DFT results

[HISS] La₂Pt₂Al (Immm): DOS within ~0.2 eV of EF = 0.497 states/eV per atom
[DFT-LDA] CoPd₅ (P-62m): DOS within ~0.2 eV of EF = 1.464 states/eV per atom, spin polarization ratio near the Fermi energy = -68.04 %, largest local spin magnetic moment μ_spin = 2.098 Bohr magnetons
[DFT-LDA] MnGe (P6/mmm), in the unit cell of MnSn: DOS within ~0.2 eV of EF = 0.620 states/eV per atom, spin polarization ratio near the Fermi energy = -22.51 %, largest local spin magnetic moment μ_spin = 2.175 Bohr magnetons; vs experimental value: MnGe (P213): ordered moment 1.81 μB (for Mn, in a model of a helix of constant moment, at 1.8 K, by neutron diffraction, on a powder)
[WC] MoIrGe (Imma): DOS within ~0.2 eV of EF = 0.585 states/eV per atom
[DFT-LDA] BaHfAs₂ (R-3m): DOS within ~0.2 eV of EF = 0.191 states/eV per atom, ⟨vF⟩ = 6.080 10⁵ m/s
[vdW-DF3-opt1] HfRh₂Cu (P4/mmm): DOS within ~0.2 eV of EF = 0.861 states/eV per atom, ⟨vF⟩ = 2.969 10⁵ m/s
[AM05] Ta₂Ir (I4/mmm): DOS within ~0.2 eV of EF = 0.812 states/eV per atom, ⟨vF⟩ = 5.328 10⁵ m/s
[GGA-PBEsol] In₄GeS₃ (I4/mmm): DOS within ~0.2 eV of EF = 0.256 states/eV per atom
[GGA-PBEsol] RhSn2 (Fm-3m), -1% biaxial strain in the (001) plane: DOS within ~0.2 eV of EF = 0.379 states/eV per atom, ⟨vF⟩ = 8.451 10⁵ m/s, strain energy per atom = 1.953 meV atom⁻¹, average in-plane normal stress (+ tensile, − compressive) = -1.537 GPa
[GGA-PBEsol] Ti₃RuZn₄ (P4/mmm): DOS within ~0.2 eV of EF = 0.874 states/eV per atom
[HSE] TaWSe₂Te₂ (P3m1), biaxially strained by -1% in the (0001) plane: DOS within ~0.2 eV of EF = 0.380 states/eV per atom
[rMS-RPBEl] La₆LuScO₂ (Fm-3m): DOS within ~0.2 eV of EF = 0.847 states/eV per atom